DFT results

CaMg2WO6 (space group R3) | WC | atomic volume: 12 Å3/atom
Ca4N2ClI (space group P-6m2), under an applied pressure of 8 GPa | DFT (PBEsol) | atomic volume: 18 Å3/atom
InGaPAs (space group P3m1) | DFT-LDA | calculated min. direct gap: 0.271 eV
RbLiCdO2 (space group C2/m), +2% biaxial strain in the (001) plane | r²SCANh | calculated min. direct gap: 2.441 eV
Mg5CdO6 (space group P-6m2) | LDA+U | calculated min. direct gap: 1.727 eV
MgBeSe2 (space group I-42d) | DFT (PBEsol) | compression modulus: 62 GPa
AgAl2AsSe2 (space group I-4m2) | BEEF-vdW | atomic volume: 25 Å3/atom
Ag2Al2SeS3 (space group C2) | DFT (PBEsol) | ΔH_f: -0.7 eV/atom
Ca2GeTe3 (space group P-3m1) | DFT (PBEsol) (remark: without LO-TO splitting) | highest phonon wavenumber at q = 0 (without LO–TO splitting): 222 1/cm
MgLa2SnO6 (space group R-3) | DFT (PBEsol) (remark: without LO-TO splitting) | highest phonon wavenumber at q = 0 (without LO–TO splitting): 664 1/cm; vs measured: MgLa2SnO6 (P21/c): highest zone-centre phonon 668.6 cm⁻¹ (powder, Raman)
Sc2S (space group P4/nmm) | DFT (r2SCAN) | average DOS within approximately ±0.2 eV of the Fermi level: 0.715 states/eV per atom | direction-averaged Drude plasma frequency: 2.647 eV | ħω_p,ab: 2.597 eV | intraband plasma energy for polarisation parallel to the c axis: 2.745 eV | orientation-averaged ρλ product: 23.62 10⁻¹⁶ Ω m² | in-plane ρ_0 × λ (⊥ c): 25.04 10⁻¹⁶ Ω m²
Ti4AgZn (space group P4/mmm) | TPSS (remark: doubtful: it includes the strain energy of another functional's geometry) | ΔH_f: -0.1 eV/atom
Cd3ZnSeTe3 (space group R3m) | PET-OMAD-S (machine-learned potential) | min. optical phonon freq. at Γ (imag. as negative): 23.85 1/cm
Mg2Sc2Ni (space group I4/mmm), ε_biax = +2% in the (001) plane | rSCAN | average DOS within approximately ±0.2 eV of the Fermi level: 0.507 states/eV per atom
HfTiSe2Te2 (space group P-3m1) | BEEF-vdW | compression modulus: 21 GPa
AlN (space group F-43m) | TM | calculated bandgap energy: 3.3 eV; vs measured: band gap 5.34 eV (zincblende)
ScMg2 (space group Cmcm) | DFT (r2SCAN) | min. optical phonon freq. at Γ (imag. as negative): 124.6 1/cm
PdNiAs (space group P-62m) | hybrid DFT (HSE06) | min. optical phonon freq. at Γ (imag. as negative): 95.46 1/cm
InS (space group Pnnm), (100) in-plane biaxial strain of -3.6%, no out-of-plane cell relaxation | vdW-DF2 | calculated min. direct gap: 1.492 eV; vs measured: unstrained InS (Pnnm): smallest direct gap 2.44 eV (single crystal, 300 K, optical measurements)
PbO2 (space group Pnma) | optB88-vdW | average DOS within approximately ±0.4 eV of the Fermi level: 0.560 states/eV per atom
Ga2Al3P2Bi3 (space group R3m) | DFT (PBEsol) | elastic stiffness coefficient c44: 23.33 GPa | Poisson's ratio ν_H in the Hill approximation: 0.293 | speed of sound (longitudinal, polycrystalline): 3.956 km s⁻¹ | speed of sound (shear waves, polycrystal): 2.142 km s⁻¹ | θ_D from elastic constants: 237.9 K
Ba2Lu2O5 (space group P4/mmm), +3% biaxial strain in the (001) plane, other dimensions held | DFT (r2SCAN) | ⟨d_NN⟩: 2.345 angstrom | shortest Ba nearest-neighbour distance: 2.857 angstrom | longest Ba bond length in the first coordination shell: 3.242 angstrom
ordered Ga0.5Al0.5N (space group R-3m), [0001]–[1-100] shear strain: +1.5% | DFT (r2SCAN) | ⟨d_NN⟩: 2.040 angstrom | shortest Ga nearest-neighbour distance: 2.077 angstrom | longest Ga bond length in the first coordination shell: 2.106 angstrom
AgP2 (space group P21/c) | DFT (PBEsol) | atomic volume: 18 Å3/atom; vs measured: volume 18.76 Å³/atom (diffraction)
Al2Cl2IBr3 (space group P1) | MACE-MPA-0+D3(BJ) (machine-learned potential) | atomic volume: 28 Å3/atom
AgInGa4Te3SSe4 (space group Cm) | r²SCAN+D4 | excess enthalpy over a mechanical mixture of P-42m AgInGa4S4Se4 and P-42m AgInGa4Te4Se4: 4.074 meV per atom
NiAl (space group Pmmn) | DFT (PBEsol) | unit-cell edge length a: 2.696 angstrom | b: 3.592 angstrom | unit cell dimension c: 5.036 angstrom | mass per unit volume: 5.833 g/cm^3 | ⟨d_NN⟩: 2.442 angstrom; vs measured: NiAl (Pm-3m): density 5.9 g/cm³ (298 K)
MoRu (space group Pmmn) | PET-MAD-S 1.6 (machine-learned potential) | atomic volume: 15 Å3/atom
Bi4AsPSe3S (space group Cm) | evGW@r²SCAN (remark: doubtful: the step to a band edge, which was taken from another method's bands, may not hold here) | calculated bandgap energy: 0.6 eV
BaMg4Pb2Si (space group P4/mmm) | DFT (PBEsol) | min. optical phonon freq. at Γ (imag. as negative): 35.48 1/cm
Sn2C (space group I-4m2) | hybrid DFT (HSE06) | average DOS within approximately ±0.4 eV of the Fermi level: 0.254 states/eV per atom
LaCo2Ge2 (space group I4/mmm), lattice fixed to that of LaAu2Ge2 | DFT (PBEsol) | average DOS within approximately ±0.2 eV of the Fermi level: 0.780 states/eV per atom | spin polarization near E_F: 15.69 % | largest local spin magnetic moment μ_spin: 0.834 Bohr magnetons | direction-averaged Drude plasma frequency: 3.615 eV | ħω_p,ab: 3.515 eV | intraband plasma energy for polarisation parallel to the c axis: 3.806 eV